crystal & space group & system & method & remark & result & expt. \\
\hline
S2 Ta1 & - & bismuth on the sulfur site in a sheet, on 1 of 24 sublattice sites & r2SCAN+SOC & doubtful: it includes the strain energy of another functional's geometry & energy of substitution 2.13 eV & - \\
NbVCo2Ge2 & Pm & - & HSE06 & - & cell length a 7.841 angstrom; b-axis length 3.923 angstrom; cell parameter along the c axis 11.76 angstrom & - \\
Ag2 Ba1 Bi2 & P-1, #2 & indium on the silver site (6-fold site), on 1 of 12 sublattice sites & LDA & - & electronic DOS in a window of about ±0.4 eV centered on the Fermi energy 0.278 states/eV per atom & - \\
Mn2 Ti1 & Fd-3m, #227 & magnesium on the manganese site, on 1 of 16 sublattice sites & r2SCAN & doubtful & energy of substitution 1.26 eV & - \\
Fe2 O3 & R-3c, #167 & aluminum on the iron site, on 1 of 16 sublattice sites & r2SCAN+rVV10 & - & electronic DOS in a window of about ±0.4 eV centered on the Fermi energy 0.156 states/eV per atom; spin polarization near E$_F$ -26.89 %; net magnetic moment of the simulation cell (spin only) 74.99 Bohr magnetons; largest single-site spin moment (m$_{max}$) 4.072 Bohr magnetons & - \\
Pb3Zn2S2Te3 & Cm & (010) surface, 6.1 Å film & PET-OMat-S (machine-learned potential) & - & surface energy σ 0.30 J/m² & - \\
Ag4CuIn & P4/mmm & Pd substituting for Ag (13-fold site), 1 in 16 & PBEsol & - & electronic DOS in a window of about ±0.4 eV centered on the Fermi energy 0.306 states/eV per atom & - \\
Ge1 H1 In1 Sr1 & P3m1, #156 & - & PET-OMAD-S+D3(BJ) (machine-learned potential) & - & atomic volume 20.1 Å3/atom & - \\
Ru1 Si2 Sr1 & P2$_1$/m, #11 & - & PBEsol & - & Debye temperature Θ$_D$ from the average sound velocity 406.1 K & - \\
C2 F2 N2 S1 Se1 Sn2 & Pmn2$_1$, #31 & - & B3LYP & - & calculated band gap E$_g$ 3.76 eV & - \\
Sn2 Y1 Zn1 & P4/nmm, #129 & - & HSE06 & doubtful: it includes the strain energy of another functional's geometry & ΔE$_f$ -0.51 eV atom⁻¹ & - \\
Cu2 O5 Sr3 & Immm, #71 & (010) surface plane, 3.9 Å thick film & GAM & doubtful: the gap is so narrow that the bands may be crossed or inverted & calculated band gap E$_g$ 0.05 eV & - \\
Al2 Ni3 Zn1 & P4/mmm, #123 & - & MACE-MPA-0 (machine-learned potential) & without LO-TO splitting & top zone-centre optical mode 319 cm⁻¹ & - \\
Cu1 Ga1 Y2 & P4/mmm, #123 & (110) surface plane, 4.9 Å thick film & HSE06 & doubtful: it includes the strain energy of another functional's geometry & surface energy σ 1.13 J/m² & - \\
Ga2 Hf1 Mg1 O6 & R3, #146 & - & PBEsol & - & atomic volume 10.5 Å3/atom & - \\
O4 Pb3 & Pbam, #55 & lithium on the lead site (site 1 of 2), on 1 of 12 sublattice sites & LAK & doubtful: it includes the strain energy of another functional's geometry & energy of substitution 2.96 eV & - \\
Co1 Ni1 Si1 & Pnma, #62 & (110) surface plane, 7.3 Å thick film & r2SCAN & - & nearest-neighbor distance averaged over all atoms 2.281 angstrom; film thickness measured between the outermost atomic centers 6.809 angstrom; separation of the closest pair of atoms 2.240 angstrom & - \\
TcCl3 & R-3m & Ru substituting for Tc, 1 in 6 & r2SCAN+rVV10 & - & net magnetic moment of the simulation cell (spin only) 1 Bohr magnetons & - \\
Fe2 Pd5 Pt2 & C2/m, #12 & (010) surface plane, 3.8 Å thick film & HISS & doubtful: the result may have an error that comes from the set-up or the analysis & largest single-site spin moment (m$_{max}$) 3.582 Bohr magnetons & - \\
RbLiO & Pnma & - & MACE-MPA-0 (machine-learned potential) & - & atomic volume 17.9 Å3/atom & volume = 17.11 Å³/atom (diffraction) \\
As3 Mo1 Nb1 & C2/m, #12 & silicon on the arsenic site (next to 3 Mo and 1 Nb), on 1 of 18 sublattice sites & r2SCAN & - & electronic DOS in a window of about ±0.4 eV centered on the Fermi energy 0.437 states/eV per atom & - \\
Ag1 Al1 S2 & Pna2$_1$, #33 & (100) surface plane, 16.4 Å thick film & HSE06 & - & surface energy σ 0.49 J/m² & - \\
Fe4 In1 Ta1 & F-43m, #216 & - & rMS-RPBEl & - & electronic DOS in a window of about ±0.4 eV centered on the Fermi energy 0.633 states/eV per atom; spin polarization near E$_F$ 0.13 %; largest single-site spin moment (m$_{max}$) 1.944 Bohr magnetons & - \\
RhBiSe & P213 & Ru substituting for Rh, 1 in 8 & LAK & doubtful: it includes the strain energy of another functional's geometry & energy of substitution 1.08 eV & - \\